rSCAN gives Rb2NaCoF6 (Fm-3m) a net magnetic moment μ of 0.40 Bohr magnetons per atom.

TPSS predicts that ordered Sn$_{0.25}$Si$_{0.25}$Ge$_{0.5}$O$_{2}$ (Imm2) has an electron effective mass of 0.24 m_e.

PBEsol gives SnAuNi$_{2}$ (Cmcm) an atomic volume of 14.2 Å^3/atom.

PBEsol predicts that CoAg (P-6m2) has a bulk modulus K of 156 GPa.

r²SCAN gives B incorporated on the C sublattice (BC) (site 2 of 3) in ordered Ta$_{0.8}$Nb$_{0.2}$C (R$\bar{3}$m) (6.67% B-doped) a density of states within about 0.4 eV of the Fermi energy of 0.311 states/eV per atom.

mBJ predicts that ordered CdS$_{0.5}$Te$_{0.5}$ (R3m) has a calculated maximum gap around the Fermi energy of 1.273 eV and a calculated highest occupied to lowest unoccupied eigenvalue gap of 1.273 eV.

r²SCAN gives a two-dimensional crystal of Ga$_{2}$InTe$_{3}$ an IP of 5.53 eV.

Experimentally, PtTe2 (P-3m1) has a plasma energy of 3.43 eV (in the basal plane, 10 K, Drude-Lorentz fit to infrared conductivity). PBE gives PtTe$_{2}$ (C2/m) a density of states within about 0.4 eV of the Fermi energy of 0.387 states/eV per atom, an intraband plasma frequency ω$_{p}$ (isotropic average) of 4.090 eV and a ⟨ρλ⟩ (orientational average) of 19.20 10⁻¹⁶ Ω m².

PBE+D3(BJ) predicts that a two-dimensional crystal of Re$_{3}$Se$_{4}$Cl (P$\bar{1}$) (number of layers: 2) has an IP of 6.26 eV.

r²SCAN gives a neutral Sn self-interstitial (Sn$_\text{i}$) in ordered Ge$_{0.75}$Sn$_{0.25}$ (P$\bar{4}$m2) (32-atom simulation cell) (remark: doubtful: a label or description may not fit the structure that was computed) a density of states within about 0.4 eV of the Fermi energy of 0.078 states/eV per atom.

PBE+D3(BJ) predicts that a neutral P antisite on the Ga site (PGa) in Al$_{2}$GaP$_{3}$ (P3m1) (24-atom simulation cell) has a net spin magnetic moment per cell of 0.004 μB and a max. atomic spin moment m$_{s}$ of 0.000 μB.

Measurements on HgS (F-43m) find a volume of 25.05 Å³/atom (diffraction). PBEsol gives β-HgS an atomic volume of 25.5 Å^3/atom.

r²SCAN+D3(BJ) predicts that ordered W$_{0.5}$Mo$_{0.5}$Se$_{1.5}$Te$_{0.5}$ (C2/m) has a lattice parameter a of 27.31 Å, a cell parameter along the b axis of 3.356 Å, a cell parameter along the c axis of 5.809 Å, a calculated density of 8.197 g/cm^3, a mean nearest-neighbour distance of 2.559 Å and a cell angle beta (conventional cell) of 101.3 °.

In experiments on GaAl2N3 (alloy, P63mc), the band gap is 4.87 eV (film, optical transmittance and reflectance). MS2 gives GaAl2N3 (P3m1) a calculated maximum gap around the Fermi energy of 3.062 eV and a calculated highest occupied to lowest unoccupied eigenvalue gap of 3.062 eV.

optB88-vdW predicts that a two-dimensional crystal of ordered In$_{0.5}$Al$_{0.5}$Se$_{0.5}$Te$_{0.5}$ (P3m1) (number of layers: 3) (remark: doubtful) has an IP of 5.68 eV.

PBEsol predicts that a film, in (110) orientation, of InSb (ca. 9 Å thick, outermost antimony exchanged for arsenic) has a CBM depth below vacuum of 4.22 eV.